{"compound": "BaSr₃O₃", "space_group": "R3m", "method": "N12", "remark": "doubtful", "static k value": 21.6}
{"compound": "hexagonal YH₃O₃(0001) surface", "system": "3.5 Å thick film", "method": "DFT-r2SCAN", "surface energy per unit area [J m-2]": 0.33}
{"compound": "ordered GaSe₀.₁₂₅S₀.₈₇₅", "space_group": "Cm", "method": "HSE06+D3(BJ)", "remark": "doubtful: it includes the strain energy of another functional's geometry", "mixing enthalpy with respect to P6̄m2 GaSe and P6̄m2 GaS [meV per atom]": 4.071}
{"compound": "SrCa₂YSe₄", "space_group": "P2/m", "system": "neutral Ca vacancy (VCa) (site 2 of 2), supercell size: 32 atoms", "method": "MS0", "DOS near EF (about ±0.4 eV) [states/eV per atom]": 0.204}
{"compound": "Zr₃TiVGe₃", "space_group": "P3̄1m", "method": "DFT-r2SCAN", "DOS near EF (about ±0.4 eV) [states/eV per atom]": 0.537}
{"compound": "P2S7", "space_group": "P-1", "system": "neutral S vacancy (site 1 of 7), 36-atom cell", "method": "r²SCAN+D4", "calculated largest Eg near the Fermi energy [eV]": 2.011, "calculated energy of the lowest unoccupied state relative to the highest occupied state [eV]": 2.011}
{"compound": "Li₂PbSnS₂Se₂", "space_group": "C2", "system": "neutral S vacancy (VS), 32-atom simulation cell, with respect to the elemental phases", "method": "DFT-PBEsol", "energy of formation [eV]": 1.38}
{"compound": "Mg2Si2PAs3", "space_group": "P1", "method": "DFT-r2SCAN", "cell volume per atom [Å3/atom]": 22.7}
{"compound": "Ba₂CaF₆(010) surface", "space_group": "Immm", "system": "8.9 Å thick film", "method": "DFT-PBEsol", "surface energy per unit area [J m-2]": 1.27}
{"compound": "TiVC", "space_group": "I-4m2", "system": "neutral C vacancy (next to 4 Ti and 2 V), 30-atom cell", "method": "MS1", "remark": "doubtful: the average over energy may be far from the value at the Fermi level itself, and can even change the other way", "DOS near EF (about ±0.4 eV) [states/eV per atom]": 0.695}
{"compound": "Zr6AlGa2N3", "space_group": "C2/m", "method": "DFT (LDA)", "DOS near EF (about ±0.4 eV) [states/eV per atom]": 0.384}
{"compound": "Co₃Pt₅", "space_group": "P4/mmm", "method": "DFT-PBEsol", "net magnetic moment μ [μ_B/atom]": 0.95}
{"compound": "CaB₂SnO₆", "space_group": "R3̄", "system": "neutral H at an interstitial site (Hᵢ), supercell size: 40 atoms", "method": "DFT-r2SCAN", "remark": "doubtful: the result may have an error that comes from the set-up or the analysis", "largest single-site spin moment (m_max) [μB]": 0.135}
{"compound": "Mg3N2", "space_group": "Ia-3", "experiment": "formation enthalpy -461 kJ/mol (cubic)", "method": "r²SCAN+rVV10", "formation energy per atom [eV per atom]": -0.96}
{"compound": "Hf₂AlGe₄", "space_group": "P4̄m2", "system": "Nb-for-Hf substitution (NbHf), 1 in every 8 substituted", "method": "DFT-r2SCAN", "unit cell dimension a [Å]": 3.740, "unit-cell parameter c [Å]": 9.228, "average distance from the dopant site to its 10 nearest neighbors [Å]": 2.826, "per-atom volume change ΔV/V0 [%]": -1.044}
{"compound": "Ag2BiO3", "space_group": "Pnn2", "system": "Au substituting for Ag (3-fold site), 1 in 8", "experiment": "undoped Ag2BiO3 (orthorhombic Pnn2): band gap 1.25 eV (ceramic, spectroscopic ellipsometry)", "method": "DFT-PBEsol", "calculated largest Eg near the Fermi energy [eV]": 1.163, "calculated energy of the lowest unoccupied state relative to the highest occupied state [eV]": 0.505}
{"compound": "RhClI2", "space_group": "C2/m", "system": "sheet, 2 layers", "method": "rVV10", "cleaving energy [J m-2]": 0.31}
{"compound": "GeSi5", "space_group": "Amm2", "system": "Ga substituting for Ge, 1 in 12", "method": "DFT-HSE06", "remark": "doubtful: it includes the strain energy of another functional's geometry", "ΔE_sub [eV]": 0.61}
{"compound": "Nb₅W₄(110) surface", "space_group": "I4/mmm", "system": "13.7 Å thick film", "method": "DFT-PBEsol", "DOS near EF (about ±0.2 eV) [states/eV per atom]": 0.842}
{"compound": "Pb₂RuBiO₆", "space_group": "P2₁/c", "method": "r²SCAN+rVV10", "remark": "not the ground state", "calculated electronic band gap [eV]": 0.40}
{"compound": "Hf₂V₃Co", "space_group": "R3̄m", "system": "neutral B at an interstitial site (Bᵢ), 24-atom simulation cell, with respect to the elemental phases", "method": "rev-vdW-DF2", "remark": "doubtful: it includes the strain energy of another functional's geometry", "energy of formation [eV]": 0.16}
{"compound": "ScZnRhO₄", "space_group": "Imma", "system": "Pb-for-Rh substitution (PbRh), 1 in every 4 substituted", "method": "r²SCAN+rVV10", "ΔE_sub [eV]": 1.09}
{"compound": "YTaGe(100) surface", "space_group": "P4/nmm", "system": "8.0 Å thick film", "method": "SevenNet-0 (machine-learned potential)", "surface energy per unit area [J m-2]": 1.39}
{"compound": "Y₂VO₅", "space_group": "C2/c", "system": "In-for-vanadium substitution (In(V)), 1 in every 4 substituted", "method": "HISS", "calculated largest Eg near the Fermi energy [eV]": 3.457, "calculated energy of the lowest unoccupied state relative to the highest occupied state [eV]": 3.457, "total magnetic moment per cell [μB]": 2, "largest single-site spin moment (m_max) [μB]": 0.783}